Calculated properties

Within WC, the (100) surface of TaRhNiCu [I-4m2] (7.6 Å film) is found to have a work function of 4.37 eV.

ordered Mg0.5Zn0.5SiO3(110) surface [C2/c] (film thickness 12.9 Å) was studied in HSE12, where its calculated smallest direct gap equals 5.664 eV.

In substituting for Sb (site 2 of 2) in GeSb2Te4 [R3m] (1 in 8) was studied in SevenNet-0 (machine-learned potential) (remark: doubtful: it includes the strain energy of another functional's geometry), where its substitution energy equals -0.36 eV.

Zn replacing Hg in tiemannite (mercury selenide) (1-in-16 replacement) was studied in LDA (remark: doubtful: it includes the strain energy of another functional's geometry), where its substitution energy equals -0.80 eV.

Within PET-OMAD-S (machine-learned potential), PbSn3Cd2Be2As8 [C2] is found to have a transverse speed of sound in a polycrystal of 2.119 km/s and an elastic Debye temperature of 240.8 K.

Measurements on NiGe (Pnma) find a volume of 13.40 Å³/atom (diffraction). Within PET-OMAD-S (machine-learned potential), orthorhombic nickel germanide [Pnma] is found to have a volume of 13.1 Å³ per atom.

Within MS0, neutral interstitial Si in NiPt3Ca2Si4 [P-4m2] (30-atom simulation cell, with respect to the elemental phases) (remark: doubtful: it includes the strain energy of another functional's geometry) is found to have a formation energy of 1.68 eV.

ZrMo2ReS8 [Pmm2] was studied in HISS, where its density of states within about 0.4 eV of the Fermi level equals 0.185 states/eV per atom.

Ti2RhPtCu2Al2 [P-4m2] was studied in r2SCAN, where its lattice constant a equals 4.294 Å and its lattice constant c equals 6.094 Å.

RhV3Ta2 [P63/mmc] was studied in r2SCAN, where its lattice constant a equals 4.989 Å and its lattice constant c equals 8.335 Å.

Within r2SCAN, the (11-20) surface of TiS [P63/mmc] (14.4 Å film) is found to have a surface energy of 1.26 J/m².

Within r2SCAN+SOC, GaPt2Mg(11-20) surface [P63/mmc] (film thickness 10.6 Å) is found to have a work function of 4.66 eV.

Within HSEsol, a neutral C interstitial in Tc2P3 [C2/m] (cell size N_atoms = 30) is found to have a density of states within about 0.4 eV of the Fermi level of 0.169 states/eV per atom.

Within r2SCAN, TaNb2Mo5 [Fmmm] is found to have a density of states within about 0.4 eV of the Fermi level of 0.568 states/eV per atom.

Within r2SCAN+rVV10+SOC, a neutral Y interstitial in Y8NSe3S3 [R-3m] (30-atom cell) is found to have a density of states within about 0.4 eV of the Fermi level of 0.410 states/eV per atom.

Ag2Ca3F8(100) surface [P2/m] (film thickness 6.7 Å) was studied in HSE06, where its ionization potential equals 7.10 eV.